We ran HSE06 hybrid DFT on the rubidium scandium oxide RbScO2 (P4/nmm) (under 3 GPa) and found that its calculated Eg^dir is 5.342 eV. When La3NOS2 (C2/m) (sheared by +2.25% between the [100] and [010] axes) is calculated with PBE0, the calculated Eg^dir is 3.648 eV. We ran HLE16 on Ba3P2Se8 (R-3m) and found that its calculated Eg^dir is 1.030 eV. We ran r2SCAN meta-GGA on CdGaAsSe (R3m) and found that its calculated Eg^dir is 0.599 eV. We ran HSE06 hybrid DFT on the barium indium bismuth oxide Ba2InBiO6 (R-3) and found that its calculated Eg^dir is 1.487 eV. When ZnGeN2 (I-42d) ((001) in-plane biaxial strain of +0.5%) is calculated with HSE06 hybrid DFT, the calculated Eg^dir is 2.964 eV. Measurements on unstrained ZnGeN2 (beta-NaFeO2-type orthorhombic, Pna21) find a band gap of 3.4 eV (powder, UV-vis diffuse reflectance). We ran GGA-PBEsol on rocksalt AlN (uniaxial ε_[111] = +1.6%, ε⊥ = 0) and found that its calculated Eg^dir is 5.280 eV. When AlN (F-43m) is measured, the smallest direct gap is 5.93 eV (film, spectroscopic ellipsometry). We ran DFT-LDA on Mg4PbSiO8 (P3m1) and found that its calculated Eg^dir is 1.927 eV. We ran optB88-vdW on the lutetium tantalum sulfide LuTaS4 (C2/c) and found that its calculated Eg^dir is 0.637 eV. When Ca4TaNbN6 (C2) is calculated with HISS, the calculated Eg^dir is 3.280 eV, the hole effective mass mh* harmonically averaged over directions is 0.572 m₀, the Voigt–Reuss–Hill shear modulus is 60.63 GPa, the E_VRH is 157.8 GPa, the Poisson's ratio (Voigt–Reuss–Hill average) is 0.301 and the polycrystalline longitudinal sound velocity is 6.718 km/s. When YHOSe (P21/m) ((001) in-plane biaxial strain of -4.5%, no out-of-plane cell relaxation) is calculated with HSE06 hybrid DFT, the calculated Eg^dir is 3.498 eV, the strain energy is 39.92 meV atom⁻¹ and the direction-averaged in-plane stress σip (positive for tension) is -9.357 GPa. When Sr3Sc2Cu2O5S2 (I4/mmm) (using the Sr3Sc2Cu2O5Se2 cell parameters) is calculated with DD-PBE0, the calculated Eg^dir is 3.001 eV. As measured, unstrained Sr3Sc2Cu2O5S2 (I4/mmm) has an optical gap of 3.1 eV (at an unstated temperature). We ran TASK on the gold sulfide Au2S (Pn-3m) (-0.8% strain applied along the [111] axis) and found that its calculated Eg^dir is 3.119 eV. When the yttrium scandium indium nitride Y2Sc3In2N7 (R3m) ((0001) in-plane biaxial strain of -4.5%, no out-of-plane cell relaxation) is calculated with HSE06 hybrid DFT, the calculated Eg^dir is 1.933 eV, the strain energy is 87.09 meV atom⁻¹ and the direction-averaged in-plane stress σip (positive for tension) is -27.26 GPa. When HfSn2SiO8 (Cmm2) is calculated with MS0, the calculated Eg^dir is 2.694 eV. We ran HSE06 hybrid DFT on the thallium fluoride TlF (P4/nmm) (under 0.5 GPa) and found that its calculated Eg^dir is 3.786 eV. When the sodium rubidium sulfide NaRbS (P42/mmc) is calculated with evGW0@r²SCAN, the calculated Eg^dir is 3.764 eV. We ran r²SCAN+D4 on orthorhombic perovskite LaGaO3 (sheared by +4.5% between the [001] and [010] axes) and found that its calculated Eg^dir is 4.537 eV. When unstrained LaGaO3 (orthorhombic perovskite, Pnma) is measured, the band gap is 4.4 eV. When the silver aluminum sulfide AgAlS2 (R3m) is calculated with HSE06 hybrid DFT, the calculated Eg^dir is 2.822 eV. Experimentally, AgAlS2 (chalcopyrite, I-42d) has a band gap of 3.13 eV. When Al3B2NP4 (R3m) is calculated with HSE06 hybrid DFT, the calculated Eg^dir is 0.759 eV. When MgScNO (Pmma) is calculated with HSE06 hybrid DFT, the calculated Eg^dir is 3.355 eV, the hole effective mass mh* harmonically averaged over directions is 0.557 m₀, the Voigt–Reuss–Hill shear modulus is 68.55 GPa, the E_VRH is 178.2 GPa, the Poisson's ratio (Voigt–Reuss–Hill average) is 0.300 and the polycrystalline longitudinal sound velocity is 8.463 km/s. When SeOF2 (P21/m) (under 2 GPa) is calculated with sX-LDA, the calculated Eg^dir is 5.360 eV. When GaAl5P5As (Cm) ((001) in-plane biaxial strain of +2%, no out-of-plane cell relaxation) is calculated with HISS, the calculated Eg^dir is 2.913 eV. We ran HSE12+SOC on MgZn5S4Se2 (P3m1) and found that its calculated Eg^dir is 3.004 eV. We ran GGA-PBEsol on Cu3VS3Se (R3m) (-0.75% strain applied along the [11-20] axis) and found that its calculated Eg^dir is 1.347 eV. We ran DFT-LDA on ordered Cs0.5Rb0.5CdP (P4mm) ((001) in-plane biaxial strain of +1.6%, no out-of-plane cell relaxation) and found that its calculated Eg^dir is 0.370 eV. When ordered HfGe0.5Si0.5O4 (Cmm2) is calculated with HSE06 hybrid DFT, the calculated Eg^dir is 4.684 eV. When the cesium tin antimonide CsSnSb (P3m1) is calculated with HSE06 hybrid DFT, the calculated Eg^dir is 0.542 eV. When the calcium silver sulfide CaAg2S4 (I41/a) is calculated with revPBE0, the calculated Eg^dir is 0.956 eV. When Zn6S5Te (Cm) (-1% uniaxial strain along [010]) is calculated with GGA-PBEsol, the calculated Eg^dir is 0.718 eV. We ran r²SCANh on the indium gallium aluminum nitride InGaAlN3 (P63mc) and found that its calculated Eg^dir is 2.005 eV. We ran DD-RSH-CAM on YGaO2S (P4mm) (using the YAlO2S cell parameters) and found that its calculated Eg^dir is 4.573 eV.